crystal; symmetry; case; method; average volume per atom [Å³ per atom]; measured
RhPdZnAl; P4mm; -; rSCAN; 14; -
HgZnS2 (mercury zinc sulfide); R3m, No. 160; -; AM05; 22; -
InGaS2 (indium gallium sulfide); I4/mcm, No. 140; -; DFT (LDA); 22; -
W4NbC5 (tungsten niobium carbide); Amm2, No. 38; -; vdW-DF2; 11; -
intermetallic CoCuPd8; Cmmm, No. 65; at 3 gigapascals; DFT-PBEsol; 14; -
TiTe2; R-3m; -; HSE06+D3(BJ); 25; TiTe2 (P-3m1): volume 26.76 Å³/atom (diffraction)
InAl2Bi3; Imm2; -; r2SCAN+D3(BJ); 34; -
Pt6InSi (platinum indium silicide); P4/mmm, No. 123; -; SevenNet-0 (machine-learned potential); 16; -
ZrAgZn; P-6m2; -; DFT-PBEsol; 17; -
SnPbSi (tin lead silicide); Imm2, No. 44; -; HSE12s; 31; -
Cs2KInCl6 (cesium potassium indium chloride); R-3, No. 148; -; PET-OMAD-S (machine-learned potential); 32; -
intermetallic WMoSn; I4/mmm, No. 139; (001)-plane biaxial strain: -0.5%; DFT-HSE06; 18; -
Sn5C3 (tin carbide); I-42m, No. 121; -; PET-OMat-S+D3(BJ) (machine-learned potential); 20; -
intermetallic VPd2Cu; P4/mmm, No. 123; -; DFT-PBEsol; 13; -
Cd2Si2PSbAs2; C2, No. 5; -; mBEEF; 25; -
Cs3TaS2Se2; Fmm2, No. 42; (001)-plane biaxial strain: +1%; MACE-MPA-0 (machine-learned potential); 40; -